Simulation summary

| Compound | Symmetry | Case | Functional | Remark | Result | expt. |
|---|---|---|---|---|---|---|
| Al3As2Sb | P3m1 | +1% biaxial strain in the (0001) plane | r2SCAN+D3(BJ) | - | me* 0.21 m₀ | - |
| α-Ti2O3 | - | +1% uniaxial strain along [11-20], other dimensions held | LDA | doubtful | near-Fermi-level density of states (DOS, window half-width ≈ 0.2 eV) 0.425 states/eV per atom | - |
| YSc3InN5 | Cm | +2.4% uniaxial strain along [010] | LDA | - | volume 12.0 A^3/atom | - |
| Sr2MnO3Cl | P4/nmm | spins ferromagnetic | HSEsol | - | net spin moment 0.57 μ_B/atom | - |
| Sc2CoNbO6 | C2/m | - | GGA-PBE | - | volume 12.2 A^3/atom | - |
| SnMoS3Se | P3m1 | - | rev-vdW-DF2 | - | volume 21.0 A^3/atom | - |
| HfTi3CN | Amm2 | - | PET-OMAD-S (machine-learned potential) | - | B0 183 GPa | - |
| ReNb | Pm-3m | at 4 GPa | WC | - | calculated E_gap 0.00 eV | ReNb (phase not stated) at ambient pressure: band gap 0 eV (a metal, no gap) |
| InGa5N2As4 | Pm | - | PET-OMAD-S (machine-learned potential) | - | polycrystalline shear modulus in the Voigt-Reuss-Hill approximation 43.40 GPa; Hill Young's modulus EH 110.8 GPa; isotropic Poisson ratio (VRH) 0.276; Vickers hardness predicted by an empirical model 6.553 GPa; polycrystalline longitudinal sound velocity 4.956 km s⁻¹; S-wave velocity of the polycrystalline material 2.757 km s⁻¹ | - |
| high-temperature clinoenstatite (MgSiO3) | - | - | GGA-PBE | - | static k value 6.9 | MgSiO3 (enstatite, Pbca): static permittivity 8 (typical rounded value, at MHz to GHz) |
| rhombohedral KNbO3 | R3m | - | revPBE | - | volume 13.8 A^3/atom | KNbO3 (P4mm): volume 12.98 Å³/atom (diffraction) |
| Nb2CGe | P6_3/mmc | on the lattice of Nb2CSn | r²SCAN | without LO-TO splitting | top zone-centre optical mode 573 1/cm | - |
| CuAlO2 | P6_3/mmc | on the lattice of CuGaO2 | HSE | - | calculated E_gap 3.14 eV | - |
| Zr3CN | R-3 | - | GGA-PBE | - | near-Fermi-level density of states (DOS, window half-width ≈ 0.2 eV) 0.728 states/eV per atom | - |
| CaZn3O4 | Amm2 | - | MACE-MPA-0+D3(BJ) (machine-learned potential) | - | volume 13.4 A^3/atom | - |
| YGa3 | Pm-3m | on the lattice of YAl3 | PET-OMat-S (machine-learned potential) | - | polycrystalline shear modulus in the Voigt-Reuss-Hill approximation 34.73 GPa; Hill Young's modulus EH 88.40 GPa; stiffness matrix element C11 113.3 GPa; stiffness matrix element C12 40.48 GPa; stiffness matrix element C44 33.65 GPa; isotropic Poisson ratio (VRH) 0.273 | - |
| Bi-IV | - | - | WC | - | calculated E_gap 0.00 eV | Bi (phase not stated): band gap 0.8 eV (monolayer, planar honeycomb bonded to SiC(0001), topologically nontrivial gap) |
| InGaO3 | R-3 | - | r2SCAN+rVV10 | - | lowest zone-center optical phonon frequency (negative if imaginary) 138.4 1/cm | - |
| CoFe2O4 | Fd-3m | -3% biaxial strain in the (001) plane, other dimensions held | GGA-PBEsol | - | near-Fermi-level density of states (DOS, window half-width ≈ 0.4 eV) 0.778 states/eV per atom; DOS spin polarization near EF -86.04 %; highest spin moment of any atom 2.087 μB; total energy per atom referenced to zero strain 29.87 meV/atom; mean in-plane stress σ∥ (positive = tensile) -17.37 GPa | - |
| V4O3F9 | C2 | - | PBE+U | - | highest spin moment of any atom 1.520 μB | - |
| Ga7AlAs8 | Pm | - | r²SCAN | - | E_form -0.47 eV per atom | - |
| TaMo3 | Pm-3m | - | MACE-MPA-0 (machine-learned potential) | - | lowest zone-center optical phonon frequency (negative if imaginary) 46.45 1/cm | - |
| rock-salt ZrN | - | - | r²SCAN | - | near-Fermi-level density of states (DOS, window half-width ≈ 0.2 eV) 0.324 states/eV per atom; mean Fermi velocity ⟨vF⟩ 10.49 10⁵ m/s | - |
| Y2Sc2AlInP6 | P2/m | - | MACE-MPA-0 (machine-learned potential) | - | E_form -0.95 eV per atom | - |
| BaAl2 | P4/nmm | - | PET-OMAD-S (machine-learned potential) | without LO-TO splitting | top zone-centre optical mode 280 1/cm | - |
| RbO | P-62m | - | PBEsol+D3 | - | volume 20.1 A^3/atom | - |
| HfNi5 | F-43m | +1.5% uniaxial strain along [110] | SevenNet-0 (machine-learned potential) | - | total energy per atom referenced to zero strain 1.558 meV/atom; stress along the uniaxial loading direction (positive for tension) 2.682 GPa | - |
| rock-salt RbBr | - | +2% biaxial strain in the (001) plane, other dimensions held | PBE+D3(BJ) | - | me* 0.38 m₀ | - |
| Fe4Ni | Fmmm | -0.5% biaxial strain in the (001) plane | EAM (force field) | - | volume 11.4 A^3/atom | - |
| SnSiO4 | Cmmm | - | GGA-PBEsol | - | harmonic mean of the directional hole effective masses 1.364 m₀ | - |
| PtPdS4 | - | two-dimensional crystal, -1.5% biaxial strain in its plane | GGA-PBEsol | - | ionisation energy 6.30 eV | - |
| PdCo3 | R-3m | - | MACE-MPA-0 (machine-learned potential) | - | polycrystalline shear modulus in the Voigt-Reuss-Hill approximation 95.39 GPa; Hill Young's modulus EH 244.9 GPa; stiffness matrix element C11 334.4 GPa; stiffness matrix element C12 135.5 GPa; stiffness matrix element C13 97.64 GPa; stiffness matrix element C33 366.1 GPa | - |